DFT results

Formula & Symmetry & Functional & Computed E$_g$ [eV] & experiment \\
\hline
Sc$_2$CuGa$_3$ & No. 156 & HISS & 0.00 & - \\
rock-salt magnesium telluride & - & PBEsol0 & 1.65 & MgTe (F-43m): band gap = 3.5 eV (quoted in the Experimental column of Table 1) \\